DFT results

[PET-OMAD-S (machine-learned potential)] Al3PAs2 in I-4m2, no. 119: Hill shear modulus = 37.31 GPa, Young's modulus E in the Hill approximation = 95.45 GPa, elastic stiffness c11 = 130.2 GPa, elastic stiffness c12 = 31.03 GPa, elastic stiffness c13 = 55.37 GPa, elastic stiffness c33 = 104.6 GPa
[PBE+D3(BJ)] NaCl-type lanthanum monoarsenide: Hill shear modulus = 42.37 GPa, Young's modulus E in the Hill approximation = 105.8 GPa, elastic stiffness c11 = 170.5 GPa, elastic stiffness c12 = 20.17 GPa, elastic stiffness c44 = 28.30 GPa
[rev-vdW-DF2] CdCl2-type cadmium dibromide: Hill shear modulus = 9.78 GPa, Young's modulus E in the Hill approximation = 25.27 GPa, elastic stiffness c11 = 47.43 GPa, elastic stiffness c12 = 17.72 GPa, elastic stiffness c13 = 10.45 GPa
[PET-OMAD-S (machine-learned potential)] GaInAsN in R3m, no. 160: Hill shear modulus = 16.46 GPa, Young's modulus E in the Hill approximation = 45.94 GPa, elastic stiffness c11 = 78.82 GPa, elastic stiffness c12 = 59.88 GPa, elastic stiffness c13 = 64.23 GPa, elastic stiffness c33 = 167.2 GPa
[MACE-MPA-0 (machine-learned potential)] RuGa2 in Fddd: Hill shear modulus = 79.82 GPa, Young's modulus E in the Hill approximation = 205.8 GPa, Hill-averaged Poisson ratio = 0.289, longitudinal sound velocity v_l (polycrystalline) = 5.397 km/s, transverse acoustic velocity v_T in polycrystalline form = 2.941 km/s, elastic Debye temperature θ_D = 401.2 K; vs lab value: Debye temperature 450 K (orthorhombic TiSi2 type, ceramic, from elastic constants, ultrasonic pulse echo)
[SevenNet-l3i5 (machine-learned potential)] Sb3N5 in Cmcm, no. 63: Hill shear modulus = 67.96 GPa, Young's modulus E in the Hill approximation = 177.2 GPa, Hill-averaged Poisson ratio = 0.304, longitudinal sound velocity v_l (polycrystalline) = 6.136 km/s, transverse acoustic velocity v_T in polycrystalline form = 3.256 km/s, elastic Debye temperature θ_D = 448.5 K
[rigid-ion Morse (force field)] Ca2TiSnO6 in P4/mmm: Hill shear modulus = 98.54 GPa, Young's modulus E in the Hill approximation = 247.2 GPa, elastic stiffness c11 = 302.5 GPa, elastic stiffness c12 = 104.3 GPa, elastic stiffness c13 = 99.03 GPa, elastic stiffness c33 = 300.7 GPa
[SevenNet-0+D3(BJ) (machine-learned potential)] Al2AsSb in Pmm2, no. 25: Hill shear modulus = 21.63 GPa, Young's modulus E in the Hill approximation = 58.13 GPa, Hill-averaged Poisson ratio = 0.344, Vickers hardness predicted by an empirical model = 3.266 GPa, longitudinal sound velocity v_l (polycrystalline) = 4.728 km/s, transverse acoustic velocity v_T in polycrystalline form = 2.308 km/s
[SevenNet-0 (machine-learned potential)] NbWV2O8 in Cmm2, no. 35 (remark: doubtful: it relaxed to a cell whose proportions differ from the given one's by over 8%): Hill shear modulus = 59.55 GPa, Young's modulus E in the Hill approximation = 162.6 GPa
[PBEsol] germanium in Cmcm, no. 63: Hill shear modulus = 37.36 GPa, Young's modulus E in the Hill approximation = 92.52 GPa, Hill-averaged Poisson ratio = 0.238, Vickers hardness predicted by an empirical model = 5.641 GPa, longitudinal sound velocity v_l (polycrystalline) = 4.711 km/s, transverse acoustic velocity v_T in polycrystalline form = 2.761 km/s; vs lab value: Ge (Fd-3m): shear modulus 54.5 GPa (isotropic aggregate from single-crystal data), Young's modulus 131.7 GPa (298 K), Poisson's ratio 0.278 (close to -s12/s11, cube-axis value), longitudinal speed of sound 5400 m/s (low frequency); Ge (cubic, Fd-3m): transverse speed of sound 3.2 km/s; Ge (diamond, Fd-3m): Knoop hardness 780 kgf/mm², or 7.65 GPa (300 K)
[MACE-MPA-0 (machine-learned potential)] Zn3SeTe2 in Imm2, no. 44: Hill shear modulus = 22.16 GPa, Young's modulus E in the Hill approximation = 57.64 GPa, Hill-averaged Poisson ratio = 0.300, longitudinal sound velocity v_l (polycrystalline) = 3.825 km/s, transverse acoustic velocity v_T in polycrystalline form = 2.043 km/s, elastic Debye temperature θ_D = 224.7 K
[PET-MAD-S 1.6 (machine-learned potential)] Mg2HgSTe2 in P3m1, no. 156: Hill shear modulus = 15.04 GPa, Young's modulus E in the Hill approximation = 40.26 GPa, elastic stiffness c11 = 65.35 GPa, elastic stiffness c12 = 30.57 GPa, elastic stiffness c13 = 27.13 GPa, elastic stiffness c33 = 74.09 GPa
[PET-OMAD-S (machine-learned potential)] FeSi-type RuSi in P213: Hill shear modulus = 90.73 GPa, Young's modulus E in the Hill approximation = 237.0 GPa, elastic stiffness c11 = 284.9 GPa, elastic stiffness c12 = 162.7 GPa, elastic stiffness c44 = 118.3 GPa, Hill-averaged Poisson ratio = 0.306
[MACE-MPA-0 (machine-learned potential)] lead metastannate in Pm-3m, no. 221, same cell size and shape as PbTiO3: Hill shear modulus = 105.8 GPa, Young's modulus E in the Hill approximation = 277.5 GPa, elastic stiffness c11 = 427.1 GPa, elastic stiffness c12 = 155.1 GPa, elastic stiffness c44 = 89.34 GPa, Hill-averaged Poisson ratio = 0.312
[PBEsol] wurtzite CdO in P63mc: Hill shear modulus = 16.00 GPa, Young's modulus E in the Hill approximation = 45.66 GPa, elastic stiffness c11 = 138.9 GPa, elastic stiffness c12 = 107.1 GPa, elastic stiffness c13 = 92.61 GPa, elastic stiffness c33 = 103.5 GPa
[MACE-MPA-0 (machine-learned potential)] Ga2AlSb3 in P3m1, no. 156: Hill shear modulus = 25.55 GPa, Young's modulus E in the Hill approximation = 65.60 GPa, elastic stiffness c11 = 91.47 GPa, elastic stiffness c12 = 33.78 GPa, elastic stiffness c13 = 26.81 GPa, elastic stiffness c33 = 97.60 GPa